Simulation summary

At the PET-MAD-S 1.6 (machine-learned potential) level, WTiRu6 [P-6m2] (remark: without LO-TO splitting) shows a highest-frequency Γ mode without LO–TO splitting of 251 cm⁻¹.
According to PET-OMAD-S (machine-learned potential), Cs2HfCl4Br2 [C2/m] has an atomic volume of 32 Å^3/atom.
At the DFT-PBEsol level, MgTa2O6 [Amm2] (remark: doubtful) shows a directional harmonic mean hole mass ⟨1/mh*⟩⁻¹ of 3.400 m_0.
According to DFT-PBEsol, TiRuAl2 intermetallic [F-43m] has an incompressibility of 172 GPa.
At the PET-OMAD-S (machine-learned potential) level, rubidium silver telluride (RbAgTe) [P4/nmm] shows a second-order elastic constant C44 of 7.82 GPa, a polycrystalline Poisson's ratio ν (Hill average) of 0.289, a longitudinal acoustic velocity (polycrystalline average) of 2.538 km s⁻¹, a S-wave velocity of the polycrystalline material of 1.383 km s⁻¹ and a Debye temperature (elastic) of 145.4 K.
According to DFT-r2SCAN, mercury phosphide (HgP2) [Pna2_1] (-0.75% [001] uniaxial strain) has a static εr of 16.
At the rev-vdW-DF2 level, Ge3S3SeTe2 [P31m] shows a formation enthalpy of -0.1 eV atom⁻¹.
At the DFT-PBEsol level, strontium calcium oxide (SrCaO4) [C2] shows a formation enthalpy of -2.0 eV atom⁻¹.
At the DFT (LDA) level, magnesium cadmium zinc sulfide (MgCdZn2S4) [R3m] shows a Debye temperature (elastic) of 290.0 K.
At the r²SCAN+rVV10 level, gold indium antimonide (Au3InSb2) [I4/mmm] shows a D(E) averaged from about 0.2 eV below to about 0.2 eV above EF of 0.390 states/eV per atom.
According to SCAN+rVV10, aluminum selenide (Al2Se5) [C2/m] (-2% [010] uniaxial strain) has a strain energy Es of 3.072 meV/atom and a stress along the uniaxial loading direction (positive for tension) of -1.947 GPa.
At the DFT-PBEsol level, Sb3Al2AsN2P2 [Cm] (remark: doubtful: the result may have an error that comes from the set-up or the analysis) shows a mean distance between the Sb site and its first-shell neighbors of 2.558 Å.
At the DFT (LDA) level, Mg3BN3 [P4/mmm] shows a formation enthalpy of -1.1 eV atom⁻¹.
At the DFT (LDA) level, titanium selenide (TiSe2) [R3m] shows a D(E) averaged from about 0.2 eV below to about 0.2 eV above EF of 0.605 states/eV per atom and a mean Fermi velocity ⟨vF⟩ of 2.185 10⁵ m/s.
According to r²SCAN+D3(BJ), Sr2ZnTe2F2 [P-4m2] (+3.6% biaxial strain in the (100) plane) has an ε∞ (isotropic average) of 5.132 and a n∞ (orientational average) of 2.265.
At the rVV10 level, gamma-GaSe [R3m] (sheared by +1.5% between the [11-20] and [1-100] axes) shows a calculated Eg of 0.3 eV. When unstrained GaSe (R3m) is measured, the band gap is 2.0 eV.